Calculated properties

formula	symmetry	system	theory	result	measured
c-boron nitride	-	-	PET-OMat-S (machine-learned potential)	average lattice thermal conductivity at room temperature 760.5 W m⁻¹ K⁻¹; directionally averaged lattice thermal conductivity at room temperature without isotope scattering 1572 W m⁻¹ K⁻¹	thermal conductivity 6 W/(cm K) (cubic, 300 K)
zincblende aluminum arsenide	-	-	GFN1-xTB (tight binding)	atomic volume 21.7 Å³ per atom	volume 22.67 Å³/atom (diffraction)
tetragonal TaRuGe	P4/nmm	-	PBE	heat of formation -0.29 eV/atom	-
cubic lanthanum dihydride	-	-	PBEsol	density of states within about 0.2 eV of the Fermi energy 0.319 states/eV per atom; average v_F 5.061 10⁵ m/s; G_VRH 32.75 GPa; Young's modulus (Voigt–Reuss–Hill average) 84.41 GPa; C11 91.67 GPa; C12 54.03 GPa	-
trigonal AlBN2	P3m1	(10-10) plane strained biaxially by +2.4%	PBE	energy relative to the unstrained structure 15.00 meV atom⁻¹; average in-plane stress (tensile positive) 11.85 GPa	-
cubic potassium bismuthide	-	lattice fixed to that of K3Sb	r2SCAN+D3(BJ)	average electron effective mass 0.12 m_e	-
ceria (CeO2)	Fm-3m	under uniaxial strain of +2% in the [111] direction, other dimensions fixed	PBEsol	computed bandgap 1.90 eV	unstrained CeO2 (Fm-3m): band gap 3.2 eV (bulk)
rhombohedral NaPCO	R3m	-	WC	computed minimum direct band gap 3.127 eV	-
tetragonal GaIn2As2Sb	I-4m2	-	PBEsol	lowest zone-center optical phonon frequency (negative if imaginary) 33.04 cm⁻¹	-
PdAsS	P213	on the lattice of NiAsS	PBEsol	mean nearest-neighbour distance 2.264 angstrom; average Pd-site bond length (6 nearest neighbors) 2.346 angstrom	-
D022 TaGa3	-	-	vdW-DF2	computed bandgap 0.00 eV	-
antifluorite Na2S	Fm-3m	+2% biaxial strain in the (001) plane	LDA	computed bandgap 2.18 eV	-